DFT results

2H-MoSe2 (P63/mmc), carriers: electrons by full matrix elements in PBEsol, on HSE06's bands -> electron mobility from full matrix elements 82 cm²/(V s)
Sc6As5Se (C2/m) by anisotropic Eliashberg theory in r2SCAN -> superconducting temperature by anisotropic Eliashberg theory in r2SCAN 0.0 K
FeCo6Si3 (No. 11) by DFT-r2SCAN -> density 7.67 g/cm³, energy above competing phases 75 meV/atom, cohesive energy 4.99 eV/atom, states at Fermi level 0.22 per eV per atom
CaNb2O4 (No. 57) by DFT-HSE06 -> volume 12 Å³/atom; vs measured: volume 12.55 Å³/atom (diffraction)
Pd2SnS6 (No. 164) by G0W0@r2SCAN -> complexity factor of the electrons by G0W0 9.3, electron mass by G0W0, in the lightest direction 0.49 mₑ, electron mass by G0W0, in the heaviest direction 2.96 mₑ, assured complexity factor of the electrons by G0W0 6.8, assured density-of-states mass of the electrons by G0W0 2.08 mₑ
AgNbO3 (R3c) by G0W0 with spin-orbit coupling -> calculated band gap 3.4 eV; vs measured: AgNbO3 (phase not stated): band gap 2.9 eV
Pm3Pd20P6 (No. 225) by DFT-r2SCAN (remark: 4f levels left out) -> calculated band gap 0.0 eV
GaRh3S6 (No. 4), (101) surface by DFT-r2SCAN -> surface energy 1.0 J/m2
HfZr7O12S4 (No. 4) by DFT-r2SCAN -> lattice thermal conductivity in its best direction at 300 K by the Boltzmann equation in r2SCAN 7.96 W/(m K)
monoclinic CaSi2O5 by DFT-r2SCAN -> volume 10 Å³/atom; vs measured: volume 10.00 Å³/atom (diffraction)
NaBa7Fe2Ti3Nb3O24 (R3m) by PBEsol+U -> electronic permittivity 6.21, lowest optical vibration at Γ 91 cm⁻¹, highest vibration at Γ, with the longitudinal shift 799 cm⁻¹, mean frequency of the polar vibrations 124 cm⁻¹
LiCuO (No. 139) by DFT-r2SCAN -> energy of formation -1.3 eV/atom; vs measured: formation enthalpy -391.9 kJ/mol (powder, 298 K, oxide melt drop solution calorimetry)
Al2SeO6 (Pnnm) by DFT-HSE06 -> calculated least direct gap 4.82 eV, calculated band gap with spin-orbit coupling 4.82 eV
Pb3Sn (No. 221) by r2SCAN+rVV10 -> net moment 0.0 μB/atom
SmNiH3 (No. 63) by DFT-r2SCAN -> bulk modulus 101 GPa
RaIn4Se7 (Pc), temperature: 150 by DFT-r2SCAN -> lattice thermal conductivity in its best direction at 150 K by the Boltzmann equation in r2SCAN 0.49 W/(m K), mean lattice thermal conductivity with one isotope of each element at 150 K by the Boltzmann equation in r2SCAN 0.41 W/(m K), share of the heat-carrying phonons' scattering that is by four-phonon collisions at 150 K by the Boltzmann equation in r2SCAN 9.9 %, free path beyond which half of the heat is carried at 150 K by the Boltzmann equation in r2SCAN 10.7 nm, lattice thermal conductivity along a at 150 K by the Boltzmann equation in r2SCAN 0.48 W/(m K), lattice thermal conductivity along b at 150 K by the Boltzmann equation in r2SCAN 0.32 W/(m K)
V2C (Pnma), (001) surface by DFT-r2SCAN -> work function 3.8 eV
InO(NO3) (R-3), carriers: electrons by DFT-HSE06 -> electron mass in HSE06, in the lightest direction 0.42 mₑ, electron mass in HSE06, in the heaviest direction 1.10 mₑ, density-of-states mass of the electrons in HSE06 0.75 mₑ, assured density-of-states mass of the electrons in HSE06 0.75 mₑ, complexity factor of the electrons in HSE06 1.1, assured complexity factor of the electrons in HSE06 1.1
Mn3FeS4 (No. 164) by DFT-r2SCAN -> net moment 0.1 μB/atom
AgGaGeSe4 (I-4), bands: hse06, direction: fastest, kelvin: 300, field: 100, length: 50 by ensemble Monte Carlo (on r2SCAN's valleys corrected by HSE06) -> maximum drift velocity of electrons 1.15 10⁷ cm/s, field at which electrons reach 90% of their maximum velocity 16 kV/cm, field at the electrons' peak velocity 22 kV/cm, fall of the electrons' velocity between the field of its maximum and twice that field 21 %, drift velocity of electrons at 100 kV/cm 0.70 10⁷ cm/s, mean energy of electrons at 100 kV/cm 0.373 eV
La5Ge3N (No. 193), temperature: 300, bands: hse06 by Boltzmann transport with scattering in proportion to the density of states (r2SCAN's bands fitted to HSE06's, with spin-orbit coupling) -> Seebeck coefficient without doping at 300 K, with scattering in proportion to the density of states 27 μV/K
Tb3Pd4As4 (No. 71) by DFT-r2SCAN -> volume 19 Å³/atom
Hf4Si3AsTe4 (No. 111) by DFT-r2SCAN -> resistivity at 300 K of a square wire 8 nm wide in r2SCAN 25.4 μΩ cm
HgZn2S3 (No. 44), wavelength: 405, thickness: 500, diameter: 20, bias: 1.2, gap: HSE06, bands: semilocal by a photodiode's simulation (drift-diffusion, with HSE06's gap and AMSET on r2SCAN's bands) -> quantum efficiency at 405 nm 99 %, saturation current density 6177.1 A/cm²